Computed values

Task: estimate the GGA-PBEsol result for tetragonal YBi<sub>2</sub>O<sub>4</sub>Br in P4/mmm, tetragonal.
Answer: lattice parameter along the a axis 3.863 Å, unit-cell edge length c 9.097 Å, volumetric mass density 7.962 g cm⁻³, average distance from each atom to its closest neighbor 2.396 Å and avg. distance from Bi to its 4 NNs 2.229 Å
In the lab, it shows a = 3.868, c = 9.144 Å (diffraction).

Q: What does PBE+D3(BJ) give for trigonal TiSn<sub>2</sub>S<sub>6</sub> in P-3m1, trigonal?
A: The lattice parameter along the a axis is 3.581 Å and the unit-cell edge length c is 17.19 Å.

Q: What does r²SCAN give for La substituting for Sr in SrPd2As2 in I4/mmm (1 in 5)?
A: The lattice parameter along the a axis is 4.382 Å, the unit-cell edge length c is 10.34 Å, the mean distance between the dopant and its 16 nearest neighbours is 3.354 Å and the lattice volume change on a per-atom basis is -0.321 %.

Task: estimate the r²SCAN result for phosphorus on the carbon site (site 1 of 6) in trigonal TaSi<sub>5</sub>C<sub>6</sub> in P3m1, trigonal (16.7% P-doped).
Answer: lattice parameter along the a axis 3.173 Å, unit-cell edge length c 17.25 Å, mean distance between the dopant and its 4 nearest neighbours 2.408 Å and lattice volume change on a per-atom basis 14.17 %